| formula | symmetry | method | result | experiment |
|---|---|---|---|---|
| Ar2 Hg1 | P-3m1, #164 | r²SCAN+D4 | electron density-of-states effective mass 1.94 m0; smallest splitting between the lowest and next conduction bands near the conduction band minimum 3.30 eV; effective electron mass mn* in the direction of lowest mass 0.17 m0; energy of the next band above the CBM at the same k-point, relative to the CBM 3.53 eV; m*_DOS,h 2.46 m0; minimum same-k energy spacing between the topmost valence band and the next near the valence band maximum 3.00 eV | - |
| Ga1 S1 Si1 | R-3m, #166 | r²SCAN+D4 | electron density-of-states effective mass 0.22 m0; smallest splitting between the lowest and next conduction bands near the conduction band minimum 0.89 eV; effective electron mass mn* in the direction of lowest mass 0.21 m0; largest principal value of the conduction-band effective mass tensor 0.27 m0; energy of the next band above the CBM at the same k-point, relative to the CBM 0.97 eV; m*_DOS,h 1.31 m0 | - |
| Ag1 Hg1 I1 S1 | P212121, #19 | r²SCAN+rVV10 | electron density-of-states effective mass 0.30 m0; effective electron mass mn* in the direction of lowest mass 0.23 m0; largest principal value of the conduction-band effective mass tensor 0.36 m0; energy of the next band above the CBM at the same k-point, relative to the CBM 1.13 eV; m*_DOS,h 4.18 m0; mh* along the lightest direction 0.83 m0 | - |
| spinel-type HgAl2Se4 | - | r²SCAN+rVV10 | electron density-of-states effective mass 0.07 m0; effective electron mass mn* in the direction of lowest mass 0.08 m0; largest principal value of the conduction-band effective mass tensor 0.08 m0; energy of the next band above the CBM at the same k-point, relative to the CBM 0.41 eV; m*_DOS,h 4.67 m0; mh* along the lightest direction 0.55 m0 | - |
| cubic ZnS | - | r²SCAN | electron density-of-states effective mass 0.199 m0; effective electron mass mn* in the direction of lowest mass 0.205 m0; largest principal value of the conduction-band effective mass tensor 0.205 m0; energy of the next band above the CBM at the same k-point, relative to the CBM 4.16 eV; m*_DOS,h 2.221 m0; mh* along the lightest direction 0.757 m0 | electron mass = 0.2 m_e (infrared cyclotron resonance in pulsed fields), hole mass = 0.59 m_e (zincblende, 300 K) |
| Mn2 N2 Sr1 | I4/mmm, #139 | r²SCAN | electron density-of-states effective mass 0.30 m0; effective electron mass mn* in the direction of lowest mass 0.32 m0; largest principal value of the conduction-band effective mass tensor 0.33 m0; energy of the next band above the CBM at the same k-point, relative to the CBM 0.57 eV; m*_DOS,h 1.86 m0; mh* along the lightest direction 1.16 m0 | - |
| InTeBr | P21/c | r²SCAN+rVV10 | electron density-of-states effective mass 1.35 m0; effective electron mass mn* in the direction of lowest mass 0.45 m0; largest principal value of the conduction-band effective mass tensor 2.16 m0; energy of the next band above the CBM at the same k-point, relative to the CBM 0.07 eV; m*_DOS,h 1.02 m0; mh* along the lightest direction 0.36 m0 | - |
| Ag1 Bi1 Br4 | Imma, #74 | r²SCAN+rVV10 | electron density-of-states effective mass 1.21 m0; effective electron mass mn* in the direction of lowest mass 0.27 m0; largest principal value of the conduction-band effective mass tensor 1.52 m0; energy of the next band above the CBM at the same k-point, relative to the CBM 1.10 eV; m*_DOS,h 6.33 m0; mh* along the lightest direction 0.89 m0 | - |
| CsMnSb | P4/nmm | r²SCAN+rVV10 | electron density-of-states effective mass 0.53 m0; effective electron mass mn* in the direction of lowest mass 0.38 m0; largest principal value of the conduction-band effective mass tensor 1.15 m0; energy of the next band above the CBM at the same k-point, relative to the CBM 0.28 eV; m*_DOS,h 2.45 m0; mh* along the lightest direction 0.57 m0 | - |
| Ac3 Ga1 O6 | P21/c, #14 | r²SCAN | electron density-of-states effective mass 0.33 m0; effective electron mass mn* in the direction of lowest mass 0.32 m0; largest principal value of the conduction-band effective mass tensor 0.36 m0; energy of the next band above the CBM at the same k-point, relative to the CBM 0.48 eV; m*_DOS,h 11.40 m0; mh* along the lightest direction 2.09 m0 | - |
| Br1 Cu1 Hg1 Se1 | Pmma, #51 | r²SCAN+D4 | electron density-of-states effective mass 0.35 m0; smallest splitting between the lowest and next conduction bands near the conduction band minimum 0.70 eV; effective electron mass mn* in the direction of lowest mass 0.25 m0; largest principal value of the conduction-band effective mass tensor 0.55 m0; energy of the next band above the CBM at the same k-point, relative to the CBM 0.82 eV; m*_DOS,h 2.76 m0 | - |
| Ag1 Bi1 Te2 | R-3m, #166 | r²SCAN | electron density-of-states effective mass 0.777 m0; effective electron mass mn* in the direction of lowest mass 0.15 m0; largest principal value of the conduction-band effective mass tensor 0.18 m0; energy of the next band above the CBM at the same k-point, relative to the CBM 3.10 eV; m*_DOS,h 1.472 m0; mh* along the lightest direction 0.216 m0 | - |